DFT results

## Cr10FeMnN12 in P4mm, no. 99
r²SCAN results
largest atomic moment: 3.37 μB
magnetisation: 0.00 T
size of the spin polarisation at Fermi level: 0.00 %
lead of parallel spins over the best other order: -181 meV per magnetic atom

## B19 NbPt
r²SCAN results
largest atomic moment: 0.39 μB
magnetisation: 0.00 T
size of the spin polarisation at Fermi level: 0.00 %
lead of parallel spins over the best other order: -5 meV per magnetic atom

## SrPd7ClF15 in R3
r²SCAN results
largest atomic moment: 1.37 μB
magnetisation: 0.07 T
lead of parallel spins over the best other order: -78 meV per magnetic atom

## Gd3In5 in Cmcm, no. 63
r²SCAN results
largest atomic moment: 7.29 μB
magnetisation: 0.00 T
size of the spin polarisation at Fermi level: 0.00 %
lead of parallel spins over the best other order: -27 meV per magnetic atom

## alpha-AsMn
r²SCAN results
largest atomic moment: 3.73 μB
magnetisation: 1.23 T
size of the spin polarisation at Fermi level: 8 %
lead of parallel spins over the best other order: 74 meV per magnetic atom
measured: ordered moment 3.3 μB (for Mn, 4 K, neutron diffraction), saturation magnetisation 1.09 T (low temperature, T to 0 K)

## Cu16Gd7O32Ta in C2, no. 5
HSE06 results
remark: the magnetic order is undecided
largest atomic moment: 6.90 μB
magnetisation: 1.12 T
lead of parallel spins over the best other order: 0.0 meV per magnetic atom

## FeMnOs2 in Cmcm, no. 63
r²SCAN results
largest atomic moment: 3.08 μB
magnetisation: 0.02 T
size of the spin polarisation at Fermi level: 10 %

## InNi2O6Rh in R3, no. 146
r²SCAN results
largest atomic moment: 1.31 μB
magnetisation: 0.23 T
size of the spin polarisation at Fermi level: 100 %
lead of parallel spins over the best other order: 46 meV per magnetic atom

## Mn2O12SnTi3 in C2/m, no. 12
r²SCAN+U results
largest atomic moment: 2.45 μB
magnetisation: 0.00 T
lead of parallel spins over the best other order: -10 meV per magnetic atom

## PaSeSi in I4/mmm, no. 139
r²SCAN results
remark: the magnetic order is undecided
largest atomic moment: 0.13 μB
magnetisation: 0.03 T
size of the spin polarisation at Fermi level: 19 %
lead of parallel spins over the best other order: 1 meV per magnetic atom

## Cu2LaSi in P63/mmc, no. 194
r²SCAN results
largest atomic moment: 0.13 μB
magnetisation: 0.09 T
size of the spin polarisation at Fermi level: 31 %

## AlLa3S7Ti in P63, no. 173
r²SCAN results
remark: the magnetic order is undecided
largest atomic moment: 1.22 μB
magnetisation: 0.08 T
lead of parallel spins over the best other order: 0.0 meV per magnetic atom